First-principles data

Crystal, Space group, System, Method, Remark, Result, measured
Ta2CS, R-3m, "-3.6% biaxial strain in the (10-10) plane, other dimensions held", PET-OMAD-S (machine-learned potential), without LO-TO splitting, highest-frequency Γ mode without LO–TO splitting 757 cm^-1, -
MoCoCu2, Amm2, -, SevenNet-0 (machine-learned potential), -, average volume per atom 12.6 Å³ per atom, -
ScInGaN3, Cm, -0.8% biaxial strain in the (100) plane, PBEsol, -, a-axis lattice constant 12.31 Å; unit-cell parameter b 3.365 Å; cell parameter along the c axis 8.007 Å; density ρ 5.583 g/cc; mean nearest-neighbour distance 2.021 Å; minimum first-shell coordination distance d_min of Ga 1.931 Å, -
HfTi2N3, C2/c, -, PBE, -, density of states within about 0.4 eV of the Fermi energy 0.422 states/eV per atom; relative energy vs. Immm ordering 1.317 meV per atom, -
GeSSe, P3m1, -, PBE+D3(BJ), -, compression modulus 40 GPa, -
CuAlAsBr, I2_12_12_1, +0.8% biaxial strain in the (001) plane, PBE, -, distance from Al to its farthest first-shell neighbor 2.528 Å; strain component in the direction normal to (001) -0.751 %, -
delta-TiN, -, -1.5% biaxial strain in the (110) plane, PBE, without LO-TO splitting, highest-frequency Γ mode without LO–TO splitting 551 cm^-1, -
Mo3CrN4, P-6m2, +0.8% biaxial strain in the (0001) plane, r2SCAN+SOC, -, average volume per atom 9.6 Å³ per atom, -
Ni4B3, C2/c, +1.5% biaxial strain in the (100) plane, PET-OMAD-S (machine-learned potential), -, strain energy 3.705 meV per atom; direction-averaged in-plane stress σ_ip (positive for tension) 4.646 GPa, -
ZnCr2O4, I4_1/amd, -, rigid-ion Morse (force field), doubtful, average volume per atom 10.4 Å³ per atom, "ZnCr2O4 (Fd-3m): volume = 10.32 Å³/atom (298 K, diffraction)"
Zn2CdTe3, Cmc21, -, PBE, -, average volume per atom 31.6 Å³ per atom, -
L12 Ni3Mn, -, -0.5% biaxial strain in the (111) plane, MEAM (force field), -, average volume per atom 11.2 Å³ per atom, unstrained Ni3Mn (Pm-3m): volume = 11.60 Å³/atom (diffraction)
Sc3IrC4, Immm, -, PBEsol, -, density of states within about 0.2 eV of the Fermi energy 0.328 states/eV per atom, -
Ru2Pt2GeSi3, Pm, -, WC, doubtful: it includes the strain energy of another functional's geometry, formation energy -0.63 eV/atom, -
Pt3Cu3Al2, R-3m, -, PBE, doubtful: it includes the strain energy of another functional's geometry, formation energy -0.48 eV/atom, -
Al5C3N, P6_3/mmc, "+2% uniaxial strain along [0001], other dimensions held", PBEsol, -, lowest Γ-point phonon frequency excluding acoustic modes (imaginary reported as negative) 84.82 cm^-1; ε_∞ (isotropic average) 7.346; isotropically averaged refractive index n(λ → ∞) 2.710; birefringence (n_e − n_o) 0.189, -
CdSnP2, P3m1, +1.5% uniaxial strain along [11-20], PBE+D3(BJ), -, density of states within about 0.2 eV of the Fermi energy 0.144 states/eV per atom, -
Mo4InSe8, F-43m, -, PET-OMat-S (machine-learned potential), -, formation energy -0.57 eV/atom, -
In4TeSe2S, P3m1, -, PBE+D3(BJ), -, computed energy band gap 0.18 eV, -
ordered BeSe0.75S0.25, P-43m, -1% biaxial strain in the (111) plane, LDA, -, average volume per atom 15.4 Å³ per atom, -
Li3Fe3PdO8, R-3m, +1.6% biaxial strain in the (0001) plane, MACE-MPA-0 (machine-learned potential), -, average volume per atom 10.8 Å³ per atom, -
MgAg2Sc, Fm-3m, -, PBE, without LO-TO splitting, highest-frequency Γ mode without LO–TO splitting 226 cm^-1, -
NiFe, P4/mmm, -, PBE, -, density of states within about 0.2 eV of the Fermi energy 1.155 states/eV per atom; spin polarization P close to the Fermi level -57.95 %; maximum site-projected spin moment 2.519 Bohr magnetons, "Fe0.5Ni0.5 (alloy, Fm-3m): ordered moment = 2.54 μB (single crystal, for Fe, 300 K, disordered, neutron scattering)"
HfZrS3Se, P3m1, "+2% uniaxial strain along [0001], other dimensions held", PBE+D3(BJ), -, computed minimum vertical band gap 1.227 eV, -